trigonal Mg₂ZnO₃ [#164]; revPBE; calculated widest DOS gap near the Fermi level EF 2.535 eV; calculated HOMO-LUMO gap 2.535 eV
tetragonal Zr₃GeO₈ [#121]; PBEsol0; calculated widest DOS gap near the Fermi level EF 6.391 eV; calculated HOMO-LUMO gap 6.391 eV
LiC [Immm], Ga substituting for C, 1 in 16; HSE06@PBE (remark: doubtful); calculated widest DOS gap near the Fermi level EF 1.726 eV
monoclinic GaAl₅N₆ [#8], Sn_{Al} (site 2 of 5), 1 of 10 replaced; DFT (LDA); calculated widest DOS gap near the Fermi level EF 2.633 eV; calculated HOMO-LUMO gap 0.000 eV
trigonal BaNa₂S₂ [#164], Sᵢ⁰, 30-site supercell; DFT (PBEsol); calculated widest DOS gap near the Fermi level EF 2.496 eV; calculated HOMO-LUMO gap 2.496 eV
2H-WSe₂, As_{Se}, 1 of 16 replaced; GFN1-xTB (tight binding); calculated widest DOS gap near the Fermi level EF 0.379 eV; calculated HOMO-LUMO gap 0.000 eV; vs experiment: undoped WSe2 (layer-type, P63/mmc): band gap = 1.2 eV
monoclinic Ge₄SSe₃ [#6], In_{Ge} (site 3 of 4), 1 of 16 replaced; mBJ; calculated widest DOS gap near the Fermi level EF 0.708 eV; calculated HOMO-LUMO gap 0.000 eV; vs experiment: GeS0.25Se0.75 (alloy, Pnma): band gap = 1.27 eV (nanostructure, diffuse reflectance)
GeSi5N8 [I-4], neutral Si vacancy (site 2 of 2), 28-atom cell; DFT (PBE); calculated widest DOS gap near the Fermi level EF 2.815 eV; calculated HOMO-LUMO gap 0.000 eV